At the PBEsol level, an ultrathin sheet of hafnium zirconium tantalum sulfide (HfZrTaS6) (-1.2% in-plane biaxial strain) (remark: doubtful) shows an electron work function of 5.34 eV.
According to r2SCAN, AuCu3-type uranium trialuminide (+1.5% strain applied along the [001] axis) (remark: not the ground state; doubtful; without LO-TO splitting) has a highest optical phonon frequency at Γ of 268 1/cm.
At the r2SCAN level, hexagonal NiMnSi (at 3 GPa) shows a net magnetization of 1.15 μB per atom. Experimentally, NiMnSi (Pnma) at ambient pressure has a net moment of 0.873 μB/atom.
According to MACE-MPA-0 (machine-learned potential), Sc3TaCo4 (P4/mmm) (-2% biaxial strain in the (001) plane) has an energy relative to the unstrained structure of 9.778 meV atom⁻¹ and an average in-plane normal stress (+ tensile, − compressive) of -5.159 GPa.
According to PBEsol, the Ag-Co compound Ag6Co (R-3, #148) has a θ_D from the mean sound velocity of 256.6 K.
According to Stillinger-Weber (force field), Zn3CdS3Te (R3m, #160) has an isotropic shear modulus μ (Hill approximation) of 32.47 GPa, a polycrystalline Young's modulus (Hill) of 85.00 GPa, a single-crystal elastic constant C11 of 115.4 GPa, a single-crystal elastic constant C12 of 48.53 GPa, a single-crystal elastic constant C13 of 51.69 GPa and a single-crystal elastic constant C33 of 134.4 GPa.
At the PET-OMAD-S (machine-learned potential) level, gold copper gallium sulfide (AuCu2GaS4) (Ama2, #40) shows a shear sound speed (polycrystalline) of 1.866 km s⁻¹ and a θ_D from the mean sound velocity of 236.9 K.
At the HLE16 level, CsSrBi (P4/nmm) (at 1 GPa) shows a median energy of optical excitations of 3.771 eV.
According to rev-vdW-DF2, In5Ga3Te4Se4 (P3m1) (-1% biaxial strain in the (0001) plane) has an energy relative to the unstrained structure of 1.476 meV atom⁻¹ and an average in-plane normal stress (+ tensile, − compressive) of -0.721 GPa.
At the PBEsol level, the Co-Pt-Cu compound CoPt2Cu2 (P-3m1, #164) (ε = +2.4% along [0001], all other strain components zero) (remark: doubtful) shows a magnetocrystalline anisotropy energy E_MCA (positive favors an easy axis) of 0.017 meV atom⁻¹ and a K_u of 0.201 MJ/m³.
At the vdW-DF2 level, tellurite (tellurium dioxide) (at 6 GPa) shows an electron effective mass m* of 0.59 m₀.
At the LDA level, the Co-Pt compound CoPt5 (Cmmm, #65) shows a net magnetization of 0.53 μB per atom.
According to r2SCAN, Ta3NbSn2Se12 (P1) (remark: doubtful: the gap is so narrow that the bands may be inverted) has an electron effective mass m* of 0.44 m₀.
According to r2SCAN, RbZrBr3 (P63/mmc) (on the lattice of RbTiBr3) (remark: doubtful: it relaxed to a cell whose proportions differ from the given one's by over 8%) has a DOS within ~0.2 eV of E_F of 0.755 states/eV per atom.
At the r2SCAN-L level, YHfZr6Cu4 (I4mm) shows a DOS within ~0.4 eV of E_F of 0.720 states/eV per atom.
According to LDA (VWN), Ru2Ir9Co (P4/mmm) (+2.4% biaxial strain in the (001) plane) (remark: doubtful) has a net magnetization of 0.03 μB per atom.